First-principles data

| formula | symmetry | system | method | remark | result | experiment |
|---|---|---|---|---|---|---|
| tetragonal CrOsO6 | P4/mbm | -1% (001) biaxial strain | DFT (r2SCAN) | - | near-Fermi-level density of states (DOS, window half-width ≈ 0.4 eV) 0.415 states/eV per atom; strain energy E_s 2.707 meV atom⁻¹; avg. in-plane stress (+ = tension) -3.144 GPa | - |
| trigonal Ga6P5As | P3m1 | - | HSE06@PBE | - | calculated bandgap 2.05 eV | - |
| trigonal Ga2InB3Sb6 | P3m1 | - | DFT-LDA | - | near-Fermi-level density of states (DOS, window half-width ≈ 0.4 eV) 0.427 states/eV per atom | - |
| orthorhombic ordered Mg0.5Zn0.5F2 | Cmmm | -2.25% biaxial strain in (001), no Poisson relaxation | revPBE | - | strain energy E_s 8.133 meV atom⁻¹; avg. in-plane stress (+ = tension) -4.687 GPa | - |
| orthorhombic NaZnF3 (sodium zinc fluoride) | Pnma | -1.5% (001) biaxial strain | DFT (r2SCAN) | - | average electron effective mass 0.50 m0 | - |
| tetragonal Cs3ZnBr5 | I4/mcm | - | DFT (PBEsol) | - | enthalpy of formation -1.68 eV per atom | - |
| hexagonal ordered Sn0.5Ge0.5 | P6_3/mmc | - | GFN1-xTB (tight binding) | - | relative energy vs. the I-4m2 polymorph -17.26 meV atom⁻¹ | - |
| alpha-quartz silicon dioxide | P3_221 | P = 3 GPa | non-SCC DFTB (tight binding) | - | cell volume per atom 11.3 A^3/atom | SiO2 (P3221) at ambient pressure: volume = 12.57 Å³/atom (diffraction) |
| CsCl-type MgAg | - | +1.5% biaxial strain in (111), no Poisson relaxation | EAM (force field) | - | frequency of the lowest Γ-point optical mode (negative values denote imaginary frequencies) 217.0 cm^-1 | - |
| L12 Fe3Pd | - | - | DFT (PBE) | - | enthalpy of formation 0.07 eV per atom | - |
| tetragonal SrNi2As2 | I4/mmm | - | RPBE | - | near-Fermi-level density of states (DOS, window half-width ≈ 0.2 eV) 0.704 states/eV per atom | - |
| GeSi3O8 | C2 | -1.6% biaxial strain in the (001) plane | MACE-MPA-0 (machine-learned potential) | - | strain energy E_s 1.362 meV atom⁻¹; avg. in-plane stress (+ = tension) -0.876 GPa | - |
| cubic TiAg | Pm-3m | in the unit cell of MgAg | DFT (PBEsol) | - | near-Fermi-level density of states (DOS, window half-width ≈ 0.2 eV) 0.946 states/eV per atom; average v_F 2.787 10⁵ m/s; spin polarisation in the vicinity of the Fermi level 3.72 %; largest atomic spin magnetic moment 0.725 μ_B | - |
| cubic perovskite potassium manganese trifluoride | - | - | DFT-LDA | not the ground state | net spin moment 1.00 μB per atom | - |
| trigonal Mo2VN3 | P-3m1 | P = 1.5 GPa | SCAN | - | near-Fermi-level density of states (DOS, window half-width ≈ 0.2 eV) 0.646 states/eV per atom | - |
| trigonal SbBN2 | P-3m1 | - | rev-vdW-DF2 | doubtful | average electron effective mass 0.58 m0 | - |